Task: estimate the G₀W₀@r2SCAN result for Zn2GeSiP4 in I-4, No. 82 (start: r²SCAN).
Answer: least direct gap by G0W0 from r2SCAN 2.17 eV and excess of the least direct gap over the band gap by G0W0 from r2SCAN 0.12 eV

Q: What does G₀W₀@r2SCAN give for ZnAlON in Pmc21 (start: r²SCAN)?
A: The least direct gap by G0W0 from r2SCAN is 4.53 eV and the excess of the least direct gap over the band gap by G0W0 from r2SCAN is 0.44 eV.

Task: estimate the G₀W₀@r2SCAN result for Ga3O3N in R-3m (start: r²SCAN).
Answer: least direct gap by G0W0 from r2SCAN 3.93 eV and excess of the least direct gap over the band gap by G0W0 from r2SCAN 0.00 eV

Task: estimate the G₀W₀@r2SCAN result for thortveitite-type indium germanate (start: r²SCAN).
Answer: least direct gap by G0W0 from r2SCAN 4.57 eV and excess of the least direct gap over the band gap by G0W0 from r2SCAN 0.00 eV
Measurements on it find a band gap of 4.43 eV.

Q: What does G₀W₀@r2SCAN give for ZnBeSi2N4 in I-4 (start: r²SCAN)?
A: The least direct gap by G0W0 from r2SCAN is 5.67 eV and the excess of the least direct gap over the band gap by G0W0 from r2SCAN is 0.19 eV.

Task: estimate the G₀W₀@r2SCAN result for BaBi2O6 in P-31m (start: r²SCAN).
Answer: least direct gap by G0W0 from r2SCAN 3.24 eV and excess of the least direct gap over the band gap by G0W0 from r2SCAN 0.07 eV
When BaBi2O6 (P-31m) is measured, the optical gap is 1.93 eV (diffuse reflectance).

Task: estimate the G₀W₀@r2SCAN result for Ca3GeN3 in R-3 (start: r²SCAN).
Answer: least direct gap by G0W0 from r2SCAN 1.84 eV and excess of the least direct gap over the band gap by G0W0 from r2SCAN 0.35 eV

Task: estimate the G₀W₀@r2SCAN result for BeGeN2 in Pna21 (start: r²SCAN).
Answer: least direct gap by G0W0 from r2SCAN 5.60 eV and excess of the least direct gap over the band gap by G0W0 from r2SCAN 0.00 eV
In the lab, BeGeN2 (Pmc21) shows a band gap of 4.9 eV (powder, diffuse reflectance).

Task: estimate the G₀W₀@r2SCAN result for Ga2GeS in I-42d, No. 122 (start: r²SCAN).
Answer: least direct gap by G0W0 from r2SCAN 1.67 eV and excess of the least direct gap over the band gap by G0W0 from r2SCAN 0.00 eV

Q: What does G₀W₀@r2SCAN give for Li6Nb2O7 in C2/c, No. 15 (start: r²SCAN)?
A: The least direct gap by G0W0 from r2SCAN is 1.79 eV and the excess of the least direct gap over the band gap by G0W0 from r2SCAN is 0.38 eV.

Task: estimate the G₀W₀@r2SCAN result for zinc-blende AlP in F-43m (start: r²SCAN).
Answer: least direct gap by G0W0 from r2SCAN 4.27 eV and excess of the least direct gap over the band gap by G0W0 from r2SCAN 1.59 eV
When AlP (F-43m) is measured, the smallest direct gap is 3.63 eV (zincblende, at zone centre, extrapolated to 0 K).

Task: estimate the G₀W₀@r2SCAN result for Mg5ZnN4 in Pmmn, No. 59 (start: r²SCAN).
Answer: least direct gap by G0W0 from r2SCAN 2.55 eV and excess of the least direct gap over the band gap by G0W0 from r2SCAN 0.11 eV